Simulation summary

isotropic Eliashberg theory in r²SCAN gives tetragonal LiCu₂P₂ (I4/mmm, No. 139) a superconducting critical temperature Tc (isotropic Migdal–Eliashberg, r2SCAN) of 0.0 K.

isotropic Eliashberg theory in r²SCAN predicts that tetragonal LiTi₂Rh₄In (P4/mmm, No. 123) has a superconducting critical temperature Tc (isotropic Migdal–Eliashberg, r2SCAN) of 0.0 K.

isotropic Eliashberg theory in r²SCAN predicts that cubic TiTc₂Si (Fm3̄m, No. 225) has a superconducting critical temperature Tc (isotropic Migdal–Eliashberg, r2SCAN) of 5.4 K.

isotropic Eliashberg theory in r²SCAN gives L21 YPd₂In a superconducting critical temperature Tc (isotropic Migdal–Eliashberg, r2SCAN) of 1.3 K.

isotropic Eliashberg theory in r²SCAN gives C15 CaAl₂ a superconducting critical temperature Tc (isotropic Migdal–Eliashberg, r2SCAN) of 0.0 K.

isotropic Eliashberg theory in r²SCAN gives OsRhAs2 (Pmn21) a superconducting critical temperature Tc (isotropic Migdal–Eliashberg, r2SCAN) of 2.0 K.

isotropic Eliashberg theory in r²SCAN gives orthorhombic Li₃Pd₂H₅ (Immm, No. 71) a superconducting critical temperature Tc (isotropic Migdal–Eliashberg, r2SCAN) of 10.4 K.

isotropic Eliashberg theory in r²SCAN gives AlB2-type niobium diboride a superconducting critical temperature Tc (isotropic Migdal–Eliashberg, r2SCAN) of 12.4 K. Experimentally, it has a superconducting temperature of 0.62 K (conflicting reports).

isotropic Eliashberg theory in r²SCAN gives D023 HfAl3 (I4/mmm) a superconducting critical temperature Tc (isotropic Migdal–Eliashberg, r2SCAN) of 0.0 K.

isotropic Eliashberg theory in r²SCAN predicts that cubic Nb₁₂AlGe₂Te (Fm3̄, No. 202) has a superconducting critical temperature Tc (isotropic Migdal–Eliashberg, r2SCAN) of 24.3 K.

isotropic Eliashberg theory in r²SCAN gives hexagonal CaC₆ (P6/mmm, No. 191) a superconducting critical temperature Tc (isotropic Migdal–Eliashberg, r2SCAN) of 17.9 K. In the lab, CaC6 (R-3m) shows a superconducting temperature of 11.5 K.

isotropic Eliashberg theory in r²SCAN gives Ac3Rh2Au2 (Cmmm) a superconducting critical temperature Tc (isotropic Migdal–Eliashberg, r2SCAN) of 1.3 K.

isotropic Eliashberg theory in r²SCAN predicts that ScRuSb (F-43m) has a superconducting critical temperature Tc (isotropic Migdal–Eliashberg, r2SCAN) of 13.2 K.

isotropic Eliashberg theory in r²SCAN predicts that LaRu2Al2B (P4/mmm) has a superconducting critical temperature Tc (isotropic Migdal–Eliashberg, r2SCAN) of 0.0 K.

isotropic Eliashberg theory in r²SCAN gives rhombohedral Li₂BaCd₂Ge₂ (R3̄m, No. 166) a superconducting critical temperature Tc (isotropic Migdal–Eliashberg, r2SCAN) of 0.0 K.

isotropic Eliashberg theory in r²SCAN predicts that Zr4TcOs3 (Im-3m) has a superconducting critical temperature Tc (isotropic Migdal–Eliashberg, r2SCAN) of 0.0 K.

isotropic Eliashberg theory in r²SCAN gives TiZnAl2 (P4/mmm) a superconducting critical temperature Tc (isotropic Migdal–Eliashberg, r2SCAN) of 0.0 K.

isotropic Eliashberg theory in r²SCAN gives trigonal Ca₃AgAl₅ (P3̄m1, No. 164) a superconducting critical temperature Tc (isotropic Migdal–Eliashberg, r2SCAN) of 0.2 K.

isotropic Eliashberg theory in r²SCAN gives fluorite-type PtGa₂ (Fm3̄m, No. 225) a superconducting critical temperature Tc (isotropic Migdal–Eliashberg, r2SCAN) of 2.2 K. When it is measured, the superconducting temperature is 1.8 K (CaF2 type).

isotropic Eliashberg theory in r²SCAN predicts that La3Al (Pm-3m) has a superconducting critical temperature Tc (isotropic Migdal–Eliashberg, r2SCAN) of 16.0 K. In the lab, La3Al (Pm-3m) shows a superconducting temperature of 6.06 K (roughly, by heat capacity, on a single crystal).

isotropic Eliashberg theory in r²SCAN gives tetragonal Pd₂AgCd (I4/mmm, No. 139) a superconducting critical temperature Tc (isotropic Migdal–Eliashberg, r2SCAN) of 0.0 K.

isotropic Eliashberg theory in r²SCAN gives hexagonal Tc₆RuRh (P6̄m2, No. 187) a superconducting critical temperature Tc (isotropic Migdal–Eliashberg, r2SCAN) of 7.2 K.

isotropic Eliashberg theory in r²SCAN predicts that rhombohedral Ba₂Pt (R3̄m, No. 166) has a superconducting critical temperature Tc (isotropic Migdal–Eliashberg, r2SCAN) of 0.0 K.

isotropic Eliashberg theory in r²SCAN predicts that hexagonal ScCuCd (P6̄2m, No. 189) has a superconducting critical temperature Tc (isotropic Migdal–Eliashberg, r2SCAN) of 0.6 K.